DFT results

We ran MACE-MPA-0 (machine-learned potential) on Al3In in Pm-3m (-1.5% biaxial strain in the (111) plane) (remark: without LO-TO splitting) and found that its highest-frequency Γ mode without LO–TO splitting is 232 cm⁻¹. We ran DFT-PBE on zinc-blende GaSb ((001) biaxial strain, ε = -1%) (remark: without LO-TO splitting) and found that its highest-frequency Γ mode without LO–TO splitting is 213 cm⁻¹. In the lab, GaSb (F-43m) shows a highest zone-centre phonon of 226 cm⁻¹ (by Raman scattering, on a bulk sample). We ran revPBE on rock-salt TiN in Fm-3m ((001) biaxial strain, ε = -3%) (remark: without LO-TO splitting) and found that its highest-frequency Γ mode without LO–TO splitting is 585 cm⁻¹. We ran PET-OMat-S (machine-learned potential) on PdIrTi2Si4 in Pm (remark: without LO-TO splitting) and found that its highest-frequency Γ mode without LO–TO splitting is 396 cm⁻¹. We ran SevenNet-l3i5 (machine-learned potential) on TiBaSb2 in I4/mmm (remark: without LO-TO splitting) and found that its highest-frequency Γ mode without LO–TO splitting is 234 cm⁻¹. We ran SevenNet-l3i5 (machine-learned potential) on CoMo2MnGe2 in P3m1 (remark: without LO-TO splitting) and found that its highest-frequency Γ mode without LO–TO splitting is 237 cm⁻¹. We ran DFT-PBE on Zn3HgS4 in P3m1 ((0001) biaxial strain, ε = -0.75%) (remark: without LO-TO splitting) and found that its highest-frequency Γ mode without LO–TO splitting is 324 cm⁻¹. When ε-FeSi in P213 is calculated with DFT-PBEsol (remark: without LO-TO splitting), the highest-frequency Γ mode without LO–TO splitting is 481 cm⁻¹. When it is measured, the highest zone-centre phonon is 454 cm⁻¹ (cubic B20, single crystal, 4 K, far-infrared reflectivity).